Simulation summary

[DFT (r2SCAN)] orthorhombic ScZr₂NiCu₂Ga₃ (Amm2, no. 38): ε′(633 nm) = 3.1, ε″(633 nm) = 20
[DFT (r2SCAN)] monoclinic Ca₂AgAl (P2₁/m, no. 11): elastic stiffness constant C46 = 5.3 GPa
[DFT (r2SCAN)] rhombohedral Y₄Rh₂Au (R-3m, no. 166): R(450 nm) = 39 %, R(550 nm) = 47 %, R(633 nm) = 57 %, R(650 nm) = 57 %
[DFT (r2SCAN)] Ba2LaZn6 (P6/mmm): Zn 3d orbital occupancy per atom = 10, Zn 3d-band center vs. EF (occupied states) = -7.36 eV
[DFT (r2SCAN)] Li16Nb2ON8 (R-3): average Bader charge of Li = 0.86 e, average Bader charge of Nb = 2.15 e, average Bader charge of O = -1.76 e, average Bader charge of N = -2.04 e
[DFT (r2SCAN)] Sr2Ni2Cu15 (R-3m): ρλ figure of merit along the worst transport axis = 15.7 ×10⁻¹⁶ Ω m²
[r2SCAN+U] orthorhombic Li₂Ti₂(PO₄)₃ (Pbcn, no. 60): formation energy relative to the convex hull = 0.0 meV atom⁻¹, mass density = 2.91 g/cm³
[DFT (r2SCAN)] rhombohedral YMg₂Cr₃S₈ (R-3m, no. 166): formation energy relative to the convex hull = 53 meV atom⁻¹, cohesive energy (E_coh) = 4.41 eV atom⁻¹, mass density = 3.23 g/cm³
[DFT (r2SCAN)] tetragonal Ba₄Ru₃O₁₀ (I4/mmm, no. 139): K0 = 145 GPa; vs measured: Ba4Ru3O10 (Cmce): bulk modulus 113.3 GPa (X-ray diffraction to 5.4 GPa)
[r2SCAN+rVV10] In3ZrF7 (P1): elastic stiffness constant C24 = -4.2 GPa, elastic stiffness constant C25 = 3.8 GPa, elastic stiffness constant C26 = 0.8 GPa, elastic stiffness constant C34 = 1.5 GPa, elastic stiffness constant C35 = -1.2 GPa, elastic stiffness constant C36 = -3.6 GPa
[DFT (r2SCAN)] hexagonal Ta₄AlGeC₂ (P-6m2, no. 187): modulus of elasticity in shear = 108 GPa, E = 276 GPa, Poisson's coefficient ν = 0.28, mass density = 12.4 g/cm³, inverse volume compressibility = 210 GPa, AU = 0.88
[DFT (r2SCAN)] tetragonal Hf₄Fe₃Cu (P4/mmm, no. 123): modulus of elasticity in shear = 67.0 GPa, E = 174 GPa, Poisson's coefficient ν = 0.30, mass density = 12.4 g/cm³, inverse volume compressibility = 143 GPa, AU = 0.11
[DFT (r2SCAN)] NbCrPt6 (P4/mmm): density of states at the Fermi energy including spin-orbit interaction = 0.67 per eV per atom, SOC-corrected cohesive energy = 5.61 eV atom⁻¹
[r2SCAN+rVV10] monoclinic BaSr₂In₂As₄ (C2/m, no. 12): In–As nearest-neighbor distance = 2.66 angstrom, Sr–As nearest-neighbor distance = 3.19 angstrom, Ba–As nearest-neighbor distance = 3.28 angstrom
[DFT (r2SCAN)] hexagonal CaLaPt₈B₂ (P6/mmm, no. 191): Fermi-level density of states = 0.34 per eV per atom
[DFT (r2SCAN)] cubic VRuRhGa (F-43m, no. 216): magnetic moment = 0.25 μB/atom
[DFT (r2SCAN)] orthorhombic La₂PdCu (Amm2, no. 38): unscreened free-electron (Drude) plasma energy = 3.90 eV, lowest bare plasma energy over all polarisations = 3.46 eV, lowest-energy plasmon = 11.09 eV, plasmonic figure of merit −ε′/ε″ at 633 nm = 0.27, percentage of solar radiation absorbed by an opaque slab = 41 %, T_lum (film thickness 10 nm) = 36 %
[r2SCAN+rVV10] tetragonal NaZn₂AlSe₄ (I-42m, no. 121): me* = 0.18 m0
[DFT (r2SCAN)] cubic LiGaCr₄Se₈ (F-43m, no. 216): mean atomic volume = 21.1 A^3/atom
[r2SCAN+rVV10] orthorhombic Tl₂GeTe₃ (Pnma, no. 62): mean atomic volume = 32.3 A^3/atom
[r2SCAN+U] Ba3Ce2(CO3)5F2 (C2/m): electron density-of-states effective mass = 19 m0, CB effective density of states at room temperature = 2.2e+21 cm⁻³, gap to the next-higher conduction band in the same spin channel = 0.00 eV, exchange splitting between the conduction band minima of the two spin channels = 0.87 eV, effective hole mass for density of states calculations = 27 m0, valence-band effective DOS at room temperature = 3.4e+21 cm⁻³
[DFT (r2SCAN)] tetragonal Pd₇ZnSb₂Te₂ (I4/mmm, no. 139): ε′(633 nm) = -13, ε″(633 nm) = 17
[DFT (r2SCAN)] Hf2Ir3Al (P63/mmc): Fermi-level density of states = 0.66 per eV per atom
[DFT (r2SCAN)] Sc8Ga2Bi (C2/m): density of states at the Fermi energy including spin-orbit interaction = 0.75 per eV per atom
[DFT (r2SCAN)] tetragonal BaZn₂Al₂ (I4/mmm, no. 139): average Bader charge of Ba = 1.18 e, average Bader charge of Zn = -1.02 e, average Bader charge of Al = 0.43 e
[r2SCAN+U] orthorhombic Rb₂UCl₅ (Pnma, no. 62): mean atomic volume = 30.6 A^3/atom
[r2SCAN+rVV10] PbGaO2Cl (P21/m): average Bader charge of Pb = 1.36 e, average Bader charge of Ga = 1.90 e, average Bader charge of O = -1.29 e, average Bader charge of Cl = -0.68 e
[DFT (r2SCAN)] Sc4Pd3Zn2 (C2/m): ε′(633 nm) = -0.75, ε″(633 nm) = 13
[r2SCAN+U] RbNa2MoF6 (Pnnm): Mo–F nearest-neighbor distance = 2.04 angstrom, Na–F nearest-neighbor distance = 2.26 angstrom, Rb–F nearest-neighbor distance = 2.56 angstrom
[r2SCAN shifted to the HSE06 gap] ThSiO4 (P21/c): energy at which direct absorption first reaches 1 per micrometre = 7.10 eV, calculated offset of the absorption onset above the band gap = 0.18 eV, energy at which direct absorption first reaches 10 per micrometre = 7.33 eV, direct-transition absorption coefficient α(589 nm) = 0.00 per μm, ideal solar conversion efficiency of a 0.5 micron thick PV cell without phonon-assisted absorption = 0.0 %
[DFT (r2SCAN)] tetragonal Pd₅PbSb (P4/mmm, no. 123): Pd 4d PDOS at EF (states/eV/Pd atom) = 0.27, Pb 6s PDOS at EF (states/eV/Pb atom) = 0.043, Pb 6p PDOS at EF (states/eV/Pb atom) = 0.58, Sb 5s PDOS at EF (states/eV/Sb atom) = 0.10, Sb 5p PDOS at EF (states/eV/Sb atom) = 0.32
[r2SCAN+rVV10] monoclinic RbAgZnCl₄ (P2₁/m, no. 11): splitting of the top two valence bands = 0.21 eV